Task: estimate the optB88-vdW+SOC result for trigonal HgMn3Se3Te (space group P3m1) (remark: not the ground state).
Answer: maximum local spin moment 4.347 Bohr magnetons and highest atom-resolved orbital moment mL in absolute value 0.013 Bohr magnetons

Q: What does HISS give for ScVO2Br2 (space group Pmm2)?
A: The maximum local spin moment is 1.687 Bohr magnetons.

Q: What does hybrid DFT (HSE06) give for BaCoSO (space group P21/m)?
A: The maximum local spin moment is 2.471 Bohr magnetons.
In experiments on BaCoSO (orthorhombic, BaZnSO type, Cmcm), the ordered moment is 3.017 μB (single crystal, for Co, 100 K, neutron Laue diffraction refinement).

Q: What does DSH give for cubic In2MnHgF6 (space group Fm-3m)?
A: The maximum local spin moment is 3.006 Bohr magnetons.

Q: What does DD-r2SCANH give for trigonal InGeCrF6 (space group P3) (on the lattice of InSnCrF6)?
A: The maximum local spin moment is 2.906 Bohr magnetons.

Task: estimate the DFT (r2SCAN) result for Rb2NbMnF6 (space group Fm-3m).
Answer: maximum local spin moment 4.383 Bohr magnetons

Task: estimate the hybrid DFT (HSE06) result for rhombohedral V3InO6 (space group R3).
Answer: maximum local spin moment 1.676 Bohr magnetons

Q: What does DFT (PBEsol) give for chalcopyrite AgFeSe2?
A: The maximum local spin moment is 2.990 Bohr magnetons.